Q: What does r2SCAN give for 1T-zirconium(IV) sulfide?
A: The B0 is 27 GPa.
When it is measured, the bulk modulus is 32.7 GPa (powder, synchrotron XRD without pressure medium).

Task: estimate the r2SCAN result for ScZr4S8 [R-3m].
Answer: B0 66 GPa

Task: estimate the r2SCAN+rVV10 result for ordered ZnSe0.2S0.8 [I-4m2].
Answer: B0 78 GPa

Q: What does r2SCAN+U give for Y8ZnNi3F32 [C2/m]?
A: The B0 is 96 GPa.

Task: estimate the r2SCAN+rVV10 result for Ti2CuSb3 [P-4m2].
Answer: B0 105 GPa

Task: estimate the r2SCAN+rVV10 result for HgGa4As4S [R3m].
Answer: B0 72 GPa

Q: What does r2SCAN give for Al8GeO14 [Pmc21]?
A: The B0 is 137 GPa.

Q: What does r2SCAN give for Ru3IrO8 [Immm]?
A: The B0 is 265 GPa.

Task: estimate the LDA result for 211 MAX phase chromium aluminium carbide.
Answer: B0 214 GPa
Experiment gives it a bulk modulus of 138 GPa (sound velocities).

Q: What does r2SCAN give for ordered Sr0.5Ca0.5Au [Pmma]?
A: The B0 is 47 GPa.

Task: estimate the r2SCAN result for Y15ScAu16 [Fm-3m].
Answer: B0 96 GPa

Q: What does r2SCAN give for CuAg [P4/nmm]?
A: The B0 is 122 GPa.

Q: What does r2SCAN+rVV10 give for PrBeN [Cmcm]?
A: The B0 is 112 GPa.

Q: What does r2SCAN give for RhTi15S32 [R3m]?
A: The B0 is 53 GPa.

Task: estimate the r2SCAN+rVV10 result for Sc2CoSn6 [Cmmm].
Answer: B0 78 GPa

Task: estimate the r2SCAN result for KCaP [P4/nmm].
Answer: B0 26 GPa

Q: What does r2SCAN+U give for Cu4Mo5O17 [P-1]?
A: The B0 is 78 GPa.

Q: What does r2SCAN give for Pd2ZnSi [Cmcm]?
A: The B0 is 150 GPa.

Task: estimate the r2SCAN result for Cd2Si(P2O7)2 [C2/c].
Answer: B0 51 GPa

Task: estimate the r2SCAN result for K3BiO4 [P2/c].
Answer: B0 50 GPa

Task: estimate the r2SCAN result for Y3AgGa3 [C2/m].
Answer: B0 76 GPa

Task: estimate the r2SCAN result for La3InTe6 [P2_12_12].
Answer: B0 47 GPa

Q: What does r2SCAN+rVV10 give for BaGaBi2 [I4/mmm]?
A: The B0 is 32 GPa.

Q: What does r2SCAN give for tetragonal thallium indium telluride?
A: The B0 is 23 GPa.
Measurements on TlInTe2 (I4/mcm) find a bulk modulus of 19.4 GPa (tetragonal TlSe-type (B37), powder, high-pressure synchrotron XRD).

Q: What does r2SCAN give for Ba4Nb25O40 [P2/m]?
A: The B0 is 186 GPa.

Q: What does r2SCAN+D4 give for TaTe5 [Cmcm]?
A: The B0 is 21 GPa.

Q: What does r2SCAN give for Ce3FeC3 [P6_3/m]?
A: The B0 is 94 GPa.

Task: estimate the r2SCAN result for trinickel tellurate [R3].
Answer: B0 186 GPa

Task: estimate the r2SCAN result for Ga3AlAs4 [I-42m].
Answer: B0 73 GPa

Task: estimate the r2SCAN result for Ba2AlSi [Amm2].
Answer: B0 29 GPa

Q: What does r2SCAN give for alpha-NaAlO2 [R-3m]?
A: The B0 is 150 GPa.

Task: estimate the r2SCAN result for YIr3B2 [P6/mmm].
Answer: B0 264 GPa